DFT results

hybrid DFT (HSE06) gives HfGe2Si3N8 in R-3m, no. 166 a calculated energy band gap of 2.35 eV.
DFT (LDA) gives tantalum disulfide in R-3m, no. 166 an electronic density of states near the Fermi level (within about 0.2 eV) of 0.475 states/eV per atom and a mean Fermi velocity ⟨v_F⟩ of 5.455 10⁵ m/s.
hybrid DFT (HSE06) predicts that the thorium thallium indium fluoride ThTlInF6 in P-6, no. 174 (remark: doubtful: it includes the strain energy of another functional's geometry) has a mixing enthalpy with respect to P-62m ThTl2F6 and P-62m ThIn2F6 of -0.079 meV/atom.
r²SCAN-L predicts that 1T-titanium ditelluride has an electronic density of states near the Fermi level (within about 0.2 eV) of 0.461 states/eV per atom and a mean Fermi velocity ⟨v_F⟩ of 3.669 10⁵ m/s.
DFT (r2SCAN) gives the sodium yttrium indium oxide Na2YInO4 in P2/m, no. 10 a ΔE_f of -2.44 eV atom⁻¹.
hybrid DFT (HSE06) predicts that the Mn-Os-Al compound MnOsAl in P4/nmm, no. 129 (+2% axial strain in the [100] direction) (remark: without LO-TO splitting) has a maximum zone-center phonon frequency (no LO-TO splitting) of 399 cm⁻¹.
vdW-DF2 predicts that the Sr-Ag-In compound Sr2Ag3In in Cm, no. 8 (under 3 GPa pressure) has an electronic density of states near the Fermi level (within about 0.2 eV) of 0.612 states/eV per atom.
DFT (PBEsol) predicts that the barium iridium palladium oxide BaIrPdO6 in P312, no. 149 (ε_biax = -2.4% in the (0001) plane, all other strains zero) has a wavenumber of the lowest-lying optical phonon at the Brillouin zone centre (negative if imaginary) of 96.62 cm⁻¹.
evGW0@r²SCAN gives ordered BaCaSi0.5Ge0.5Te4 in Pm, no. 6 a calculated lowest direct bandgap of 1.939 eV.
rVV10 predicts that Pb2ZnO2I2 in C2/m (remark: doubtful) has a hole eff. mass (directional harmonic avg.) of 1.165 m_e.
DFT (PBEsol) predicts that LaScS2 in R-3m has an orientation-averaged ρλ product of 12.31 10⁻¹⁶ Ω m², an in-plane ρλ product of 13.05 10⁻¹⁶ Ω m², a c-axis resistivity–mean free path product of 11.06 10⁻¹⁶ Ω m², a Poisson's ratio ν_H in the Hill approximation of 0.285, an aggregate compressional wave velocity V_P of 5.676 km s⁻¹ and an aggregate shear-wave velocity V_S of 3.110 km s⁻¹.
EV93 predicts that copper gallium oxide in I-42d, no. 122 has an electronic density of states near the Fermi level (within about 0.2 eV) of 0.540 states/eV per atom.
GFN1-xTB (tight binding) gives Be4Te3O in P-43m, no. 215 a shear modulus (VRH average) of 52.46 GPa, a VRH-averaged elastic modulus E of 129.0 GPa, an elastic tensor component C11 of 135.8 GPa, an elastic tensor component C12 of 51.11 GPa, an elastic tensor component C44 of 60.53 GPa and a Poisson's ratio ν_H in the Hill approximation of 0.229.
DFT (PBEsol) predicts that the magnesium lithium indium selenide Mg2LiInSe4 in Cm, no. 8 has a volume per atom of 26.0 Å^3/atom.
DFT (PBEsol) gives the calcium iridium gallium silicide CaIrGaSi in R3m, no. 160 a volume per atom of 19.3 Å^3/atom.
In the lab, PbO2 (P42/mnm) shows a volume of 13.87 Å³/atom (diffraction). SevenNet-0+D3(BJ) (machine-learned potential) gives PbO2 in I4/m a volume per atom of 18.0 Å^3/atom.